First-principles data

compound & space group & case & experiment & theory & volume per atom [A^3/atom] \\
\hline
trigonal In3AlP3As & P3m1, trigonal & -0.75% biaxial strain in the (0001) plane & - & r²SCAN & 24.7 \\
tetragonal BeNi2Si & P4/mmm, tetragonal & - & - & r²SCAN & 9.8 \\
monoclinic W2Se & C2/m, monoclinic & - & - & r²SCAN & 18.2 \\
tetragonal MnIrCoAl & P4/nmm, tetragonal & +1.6% uniaxial strain along [001] & - & PBEsol & 12.5 \\
cubic Ta7Ni & Im-3m, cubic & - & - & r²SCAN & 17.1 \\
tetragonal CdZn3Te4 & I-42m, tetragonal & - & - & HSE06 & 30.5 \\
trigonal MgHg5Se2Te4 & P3m1, trigonal & - & - & PET-OMat-S (machine-learned potential) & 34.5 \\
monoclinic C8H2I4O4 & C2/m, monoclinic & at 4.5 GPa & - & r2SCAN+D3(BJ) & 15.1 \\
rhombohedral In5AsAlP7 & R3m, rhombohedral & -3% biaxial strain in the (0001) plane & - & PET-OMat-S (machine-learned potential) & 24.1 \\
trigonal TaRe2Se4Te2 & P3m1, trigonal & - & - & r2SCAN+D3(BJ) & 23.6 \\
tetragonal Cs2MoBr5I & I4mm, tetragonal & - & - & PBEsol & 34.6 \\
monoclinic Cd2Al2SiGeO8F2 & C2, monoclinic & - & - & PET-OMAD-S (machine-learned potential) & 11.0 \\
rhombohedral MnNbO3 & R-3c, rhombohedral & spins ferromagnetic & - & r²SCAN & 11.6 \\
monoclinic SrCaPd2Al4Si2 & C2, monoclinic & +2.4% biaxial strain in the (100) plane & - & PET-OMat-S (machine-learned potential) & 19.8 \\
Cs3RbK2Sb2 & P3m1 & - & - & HSE06 & 50.4 \\
tetragonal In5P4Sb & I-4m2, tetragonal & -0.75% uniaxial strain along [001] & - & PBEsol & 27.0 \\
orthorhombic HfZr2Pt4Ge4 & Immm, orthorhombic & at 8 GPa & - & r²SCAN & 16.5 \\
hexagonal La12PdAuIn4 & P-62m, hexagonal & -1.5% biaxial strain in the (0001) plane & - & PET-OMat-S (machine-learned potential) & 32.2 \\
monoclinic YNbSe4 & C2/c, monoclinic & +1.5% biaxial strain in the (100) plane & - & r²SCAN & 25.3 \\
monoclinic SO3 & P21/c, monoclinic & +1% biaxial strain in the (001) plane & unstrained SO3 (P21/c): volume = 13.78 Å³/atom (diffraction) & rev-vdW-DF2 & 13.3 \\
orthorhombic SrCu2SiTe4 & I222, orthorhombic & - & - & SOGGA & 26.9 \\
tetragonal Zr2HgAl & P4/mmm, tetragonal & - & - & SOGGA & 19.4 \\
hexagonal TiTe & P-6m2, hexagonal & - & TiTe (P63/mmc): volume = 20.34 Å³/atom (diffraction) & r²SCAN & 21.2 \\
monoclinic Ti4SnS10 & C2/m, monoclinic & - & - & rev-vdW-DF2 & 19.9 \\
Mo2C & Pnma & - & - & SevenNet-l3i5 (machine-learned potential) & 12.6 \\
orthorhombic Mg3MoN4 & Pmn21, orthorhombic & +0.75% biaxial strain in the (010) plane & - & PBEsol & 12.8 \\
cubic C4H12Br4FeAs & F-43m, cubic & at 1 GPa & - & r2SCAN+rVV10 & 13.8 \\
In3GaPAs3 & P3m1 & -0.75% biaxial strain in the (0001) plane & - & rMS-RPBEl & 26.7 \\
cubic RuNi3 & Pm-3m, cubic & - & - & LDA & 10.8 \\
Fe5Co2Ni & Cmm2 & -1% uniaxial strain along [100] & - & PBEsol & 10.8 \\
rhombohedral LaZrAs2 & R-3m, rhombohedral & - & - & PBEsol & 23.5 \\
B2 MnRh & - & - & volume = 14.10 Å³/atom (diffraction) & BEEF-vdW & 14.2 \\